B2AlAs3 (P3m1) by HSE06 hybrid DFT => computed lowest direct band-gap energy E_dir 0.835 eV
Os3NiSb3As5 (Pm), -1% biaxial strain in the (001) plane by DFT (PBE) => atomic volume 19 Å3/atom
ScCuOTe (Pmm2) by DFT (PBE) => lowest zone-center optical phonon frequency (negative if imaginary) 52.76 cm-1
Ni3Cu5 (P2/m) by revPBE (remark: doubtful) => density of states within about 0.2 eV of the Fermi energy 0.915 states/eV per atom
cuprite Cu2O, biaxial ε∥ = -1.2%, (111) plane by optB88-vdW (remark: without LO-TO splitting) => highest optical phonon frequency at Γ 628 cm-1; vs expt.: unstrained Cu2O (Pn-3m): highest zone-centre phonon = 79 meV, or 637 cm⁻¹ (Γ4- (Γ15-) mode)
InB4N5 (R3m) by r2SCAN meta-GGA (remark: doubtful: a label or description may not fit the structure that was computed) => In-site bond length averaged over the 4 nearest neighbours 2.530 Å
SiGe (Pmma) by GFN1-xTB (tight binding) (remark: without LO-TO splitting) => highest optical phonon frequency at Γ 432 cm-1; vs expt.: Si0.5Ge0.5 (diamond-type random alloy, Fd-3m): highest zone-centre phonon = 490 cm⁻¹ (film, 300 K, Raman scattering)
GeSi2O6 (C2), -0.8% uniaxial strain along [001] by MACE-MPA-0 (machine-learned potential) => atomic volume 14 Å3/atom